| crystal | symmetry | case | method | remark | calculated E$_{g}$^dir [eV] | measured |
|---|---|---|---|---|---|---|
| monoclinic HfSe$_{2}$O$_{6}$ | P2$_{1}$/c | - | r²SCAN | - | 4.691 | - |
| RbAlSiO4 | P63 | on the lattice of KAlSiO4 | GGA-PBE | - | 4.807 | - |
| Hf2SrBaO6 | Fm-3m, #225 | - | GGA-PBE | - | 3.580 | - |
| monoclinic InAlO$_{3}$ | Cm | biaxially strained by -0.8% in the (010) plane | HSE06@PBE | - | 3.817 | - |
| rhombohedral perovskite BiAlO$_{3}$ | - | [0001] axis strained uniaxially by -1.2% | HSEsol | - | 4.008 | - |
| fluorite-type SrF$_{2}$ | - | - | HSEsol | - | 9.085 | - |
| orthorhombic Mg$_{2}$Zn$_{3}$O$_{5}$ | Imm2 | - | GGA-PBEsol | - | 1.356 | Zn0.6Mg0.4O (alloy, wurtzite, P63mc): optical gap = 4.35 eV (film, 298 K, direct-gap plot, excitonic edge, barrier layer, optical transmittance) |
| wurtzite GaN | P63mc | - | GW (G0W0 from PBE) | - | 2.917 | band gap = 3.4 eV (wurtzite, optical) |
| trigonal Pb$_{2}$In$_{2}$Se$_{5}$ | P$\bar{3}$m1 | at the lattice parameters of Pb$_{2}$Bi$_{2}$Se$_{5}$ | GW (G0W0 from PBEsol) | - | 0.614 | - |
| trigonal MgZnO$_{2}$ | P3m1 | biaxially strained by +2% in the (0001) plane | HSE06@PBE | - | 3.422 | MgZnO2 (alloy, P63mc): band gap = 4.5 eV (film) |
| cubic TlI | - | - | rev-vdW-DF2 | - | 1.974 | TlI (Cmcm): band gap = 2.8 eV |
| trigonal Al$_{3}$PAs$_{2}$ | P3m1 | - | HSE06@PBE | - | 2.966 | - |
| trigonal SiGe | P3m1 | +3% (0001) biaxial strain, out-of-plane dimension fixed | GGA-PBEsol | doubtful: the gap is so narrow that the bands may be crossed or inverted | 0.096 | - |
| tetragonal AlNbO$_{4}$ | P$\bar{4}$m2 | - | GW (G0W0 from PBE) | - | 3.627 | - |
| Mg3Zn3STe5 | P3m1 | - | HSE06 | - | 2.184 | - |
| cubic AlGe$_{2}$TaO$_{6}$ | Fm$\bar{3}$m | pressure: 8 GPa | PBE0@PBE | - | 3.766 | - |